DFT results

In2AlGaN3Sb (Pm) / PBEsol / theoretical band gap: 0.0 eV
ZrPd₂Cd intermetallic (No. 225), in the ZrPd₂In lattice / MS2 / theoretical band gap: 0.0 eV
cubic Nb₃Sn, uniaxially strained by +2% along [111] / LDA / theoretical band gap: 0.0 eV; vs measured: unstrained Nb3Sn (A15, Pm-3n): band gap = 0 eV (a metal, no gap)
RbNaTe (P4/nmm) / RS-DDH / theoretical band gap: 3.3 eV
CaMgPH (R-3m), +1% biaxial strain in the (11-20) plane / r2SCAN+D4 / theoretical band gap: 1.7 eV
magnesium zirconium oxide (MgZrO₃) (No. 74) / TM / theoretical band gap: 3.3 eV
rubidium bismuth oxide (RbBiO₂) (No. 15) / r²SCAN / theoretical band gap: 2.4 eV
YTeH (No. 187), -3.6% strain along the [0001] axis, no transverse cell relaxation / PBEsol / theoretical band gap: 1.1 eV
Zn₂HgSeTe₂ (No. 8) / HSE12s / theoretical band gap: 1.2 eV
MgSc₂Au intermetallic (No. 225) / PBEsol / theoretical band gap: 0.0 eV
ordered Ga₀.₅Al₀.₅As₀.₇₅Sb₀.₂₅ (No. 5) / DD-r2SCANH / theoretical band gap: 1.6 eV
ordered Zr₀.₇₅Ti₀.₂₅Si (No. 6) / LDA / theoretical band gap: 0.0 eV
CaMg2H6 (P4/mmm), +1.6% biaxial strain in the (110) plane / HSE06 / theoretical band gap: 3.5 eV
HfSiGe₂O₈ (No. 65) / r2SCAN0 / theoretical band gap: 5.5 eV
Al4PAsSb2 (Pmm2) / HISS / theoretical band gap: 1.8 eV
C54 TiSi2 (Fddd), -3.6% biaxial strain in the (001) plane / MS-PBEl / theoretical band gap: 0.0 eV; vs measured: unstrained TiSi2 (Fddd): band gap = 0 eV (a metal, no gap)
W₂V₂CN₃ (No. 6), in the Nb₂V₂CN₃ lattice / HISS / theoretical band gap: 0.0 eV
Sc2ZnAl3 (R-3m), +0.75% biaxial strain in the (0001) plane / r2SCAN-L / theoretical band gap: 0.0 eV
ScPtPdIn intermetallic (No. 216) / r2SCAN+rVV10 / theoretical band gap: 0.0 eV
potassium lanthanum yttrium telluride (K₂LaYTe₄) (No. 10) / vdW-DF-cx / theoretical band gap: 1.3 eV
AgCuZnSnTe₄ (No. 82), in the AgCuZnGeTe₄ lattice / HISS / theoretical band gap: 0.7 eV
GaBNP (No. 156), 2 GPa / r2SCAN+D3(BJ) / theoretical band gap: 0.8 eV
cesium sodium tin oxide (CsNaSn₂O₃) (No. 5) / HSE06 / theoretical band gap: 2.5 eV
ordered KSe₀.₅S₀.₅ (No. 186), +1.5% isotropic strain within the (0001) plane / revM06 / theoretical band gap: 3.9 eV